Computed values

When B2 LaCd (ISPIN = 1) is calculated with r2SCAN, the formation energy is -0.4 eV/atom.
We ran r2SCAN on intermetallic LiMgSn [F-43m, no. 216] and found that its formation energy is -0.2 eV/atom.
When the cesium niobium molybdenum oxide CsNbMoO6 [P41, no. 76] is calculated with HSE06, the calculated band-gap energy is 4.1 eV.
When the scandium niobium molybdenum carbide Sc2NbMoC4 [R-3m, no. 166] is calculated with r2SCAN, the net magnetization is 0.0 μB/atom.
When Sr2O(CN2) [R-3m, no. 166] is calculated with r2SCAN, the ε_inf is 3.25, the frequency of the lowest-lying optic mode at the zone centre is 75 1/cm, the maximum zone-center phonon frequency with LO-TO splitting is 2219 1/cm and the average polar-mode frequency ⟨ω⟩ is 210 1/cm.
When K3Sm(BO3)2 [Pnma, no. 62] is calculated with r2SCAN, the D_calc is 3.58 g cm⁻³ and the energy relative to competing phases is -53 meV per atom.
When intermetallic Ti3Os [Fm-3m, no. 225] is calculated with r2SCAN, the net magnetization is 0.7 μB/atom.
We ran r2SCAN+rVV10 on the strontium palladium zinc antimonide Sr2PdZnSb2 [P-6m2, no. 187] and found that its mean atomic volume is 27 Å³ per atom.
We ran r2SCAN on Mg2Zn2Mo5N9 [P-6m2] and found that its net magnetization is 0.0 μB/atom.
We ran r2SCAN on the rubidium rhenium oxide RbReO3 [Pm-3m, no. 221] and found that its mean atomic volume is 12 Å³ per atom.
We ran G0W0 with spin-orbit coupling on LiCdBO3 [P-6] and found that its calculated band-gap energy is 4.8 eV.
We ran r2SCAN on RbSc(SO4)2 [P-3] and found that its ε_inf is 2.53, its frequency of the lowest-lying optic mode at the zone centre is 67 1/cm and its maximum zone-center phonon frequency with LO-TO splitting is 1289 1/cm.
We ran PBE on Bi2CdS4 [Fd-3m] and found that its average electron effective mass is 0.18 m_e.
We ran r2SCAN on the scandium aluminum oxide ScAlO3 [R-3, no. 148] and found that its formation energy is -3.5 eV/atom.
When defect chalcopyrite CdGa2Se4 is calculated with G0W0 with the Wannier-Mott model (from r2SCAN) (remark: with the binding by the Wannier-Mott model), the calculated Eg^opt (G0W0+BSE) is 2.76 eV. When it is measured, the band gap is 2.43 eV (defect chalcopyrite, 298 K).
We ran r2SCAN+rVV10 on the uranium vanadium oxide UV2O8 [C2/m, no. 12] and found that its mean atomic volume is 13 Å³ per atom. When UV2O8 (Pnma) is measured, the volume is 15.90 Å³/atom (diffraction).
We ran DD-r2SCANH with spin-orbit coupling on Zn3TeO6 [R3, no. 146] and found that its calculated band-gap energy is 4.3 eV.
When the sodium platinum hydride Na2PtH4 [I4/mmm, no. 139] is calculated with r2SCAN+rVV10, the rigidity modulus is 14.8 GPa and the Young's modulus is 37.7 GPa.
We ran r2SCAN on intermetallic K3Pd4Au11 [P6/mmm, no. 191] and found that its ρ(300 K) for 8 nm × 8 nm wire from r2SCAN is 34.2 uOhm cm.
When LiDyTi2O6 [Pmc21] is calculated with r2SCAN, the dh is 13.3 pC/N, the minimum principal piezoelectric strain coefficient for a field along the polar axis is -7.5 pC/N, the maximum shear-mode piezoelectric charge coefficient is 45.2 pC/N and the maximum thickness-shear electromechanical coupling coefficient k² is 31.2 %.
When RaHgTeS [Cmc21, no. 36] is calculated with r2SCAN, the mean atomic volume is 34 Å³ per atom.
We ran r2SCAN+rVV10 on the lithium aluminum hydride Li4Al3H3 [R-3m, no. 166] and found that its formation energy is -0.3 eV/atom.
When Bi2GeTe4 [R3m] is calculated with rev-vdW-DF2, the mean atomic volume is 33 Å³ per atom. Experimentally, Bi2GeTe4 (R-3m) has a volume of 29.61 Å³/atom (diffraction).
When rock-salt TmSb is calculated with PBEsol, the PBEsol (∂P/∂T)_V at 300 K is 2.06 MPa/K.